Calculated properties

crystal; space group; measured; functional; remark; result
LaCdAsI2; R3m; -; r2SCAN+rVV10; -; "largest principal effective mass of holes 16.22 m0; energy separation between the highest and second-highest valence bands at the VBM k-point 0.00 eV; closest approach in energy of the next band to the lowest conduction band in the vicinity of the CBM 0.64 eV; closest approach in energy of the top valence band to the next lower band around the VBM 0.00 eV; splitting between the spin-up and spin-down conduction band minima 0.00 eV; magnitude of the exchange splitting of the valence band edge 0.00 eV"
demicheleite-(Br) (BiSBr); Pnma; -; r2SCAN+rVV10; -; "largest principal effective mass of holes 2.38 m0; energy separation between the highest and second-highest valence bands at the VBM k-point 0.33 eV; closest approach in energy of the next band to the lowest conduction band in the vicinity of the CBM 0.00 eV; closest approach in energy of the top valence band to the next lower band around the VBM 0.00 eV; largest effective mass of either carrier type along any direction 2.38 m0"
Ge2TeI2; P-3m1; -; r2SCAN+rVV10; -; "largest principal effective mass of holes 0.97 m0; energy separation between the highest and second-highest valence bands at the VBM k-point 1.36 eV; closest approach in energy of the next band to the lowest conduction band in the vicinity of the CBM 0.00 eV; closest approach in energy of the top valence band to the next lower band around the VBM 1.05 eV; average in-plane hole effective mass 0.30 m0"
Se5S; P2/c; -; r²SCAN; -; "largest principal effective mass of holes 1.90 m0; energy separation between the highest and second-highest valence bands at the VBM k-point 0.29 eV; closest approach in energy of the next band to the lowest conduction band in the vicinity of the CBM 0.07 eV; closest approach in energy of the top valence band to the next lower band around the VBM 0.16 eV; r2SCAN-calculated average conduction-band effective mass parallel to the layers 0.30 m0"
NaCrTe2; P-3m1; -; r²SCAN; or more; largest principal effective mass of holes 50 m0
Mn3GeS4; I4/mmm; -; r2SCAN+rVV10; -; "largest principal effective mass of holes 7.54 m0; energy separation between the highest and second-highest valence bands at the VBM k-point 1.32 eV; closest approach in energy of the next band to the lowest conduction band in the vicinity of the CBM 0.01 eV; closest approach in energy of the top valence band to the next lower band around the VBM 1.21 eV"
2H-WS2; P63/mmc; WS2 (single layer, P63/mmc): hole mass 0.4 m_e (monolayer, film, 110 K, ARPES); r²SCAN; -; "largest principal effective mass of holes 0.78 m0; energy separation between the highest and second-highest valence bands at the VBM k-point 1.19 eV; closest approach in energy of the next band to the lowest conduction band in the vicinity of the CBM 0.63 eV; closest approach in energy of the top valence band to the next lower band around the VBM 0.62 eV; r2SCAN-calculated average conduction-band effective mass parallel to the layers 0.58 m0"
Li2HfO3; C2/m; -; r2SCAN+rVV10; -; "largest principal effective mass of holes 4.00 m0; energy separation between the highest and second-highest valence bands at the VBM k-point 0.25 eV; closest approach in energy of the next band to the lowest conduction band in the vicinity of the CBM 0.74 eV; closest approach in energy of the top valence band to the next lower band around the VBM 0.04 eV; splitting between the spin-up and spin-down conduction band minima 0.00 eV; magnitude of the exchange splitting of the valence band edge 0.00 eV"